{"compound": "GaB₄As₃PSb", "space_group": "P1", "method": "mTASK", "theoretical smallest direct gap [eV]": 2.338}
{"compound": "CaF2-type nickel disilicide", "method": "PET-OMat-S (machine-learned potential)", "longitudinal speed of sound in a polycrystal [km/s]": 6.373, "transverse speed of sound in a polycrystal [km/s]": 2.868, "elastic Debye temperature [K]": 406.1}
{"compound": "ScMnGe", "space_group": "Pnma", "method": "r2SCAN", "magnetic moment [μB per atom]": 0.00}
{"compound": "yttrium sesquisulfide", "space_group": "Fddd", "method": "CHGNet 0.3.0 (machine-learned potential)", "volume [Å³ per atom]": 26.5, "measured": "Y2S3 (P21/m): volume = 23.57 Å³/atom (293 K, diffraction)"}
{"compound": "Hf₂In₂C", "space_group": "R3̄m", "system": "+1.5% biaxial strain in the (0001) plane", "method": "HSE06", "theoretical band gap [eV]": 0.00}
{"compound": "MgAlInSnO₆", "space_group": "R3", "method": "r2SCAN", "theoretical band gap [eV]": 3.31}
{"compound": "cadmium selenate", "space_group": "Cmcm", "method": "r2SCAN", "density [g/cm³]": 4.935, "mean distance to the nearest neighbour [Å]": 1.744, "lattice constant a [Å]": 5.635, "lattice constant b [Å]": 8.442, "lattice constant c [Å]": 7.226, "mean distance from the Cd site to its 6 nearest neighbours [Å]": 2.303}
{"compound": "BiTe", "space_group": "Fm-3m", "method": "PBEsol", "formation energy [eV per atom]": -0.08, "measured": "BiTe (P-3m1): formation enthalpy = -34 kJ/mol (298 K, EMF of concentration cells)"}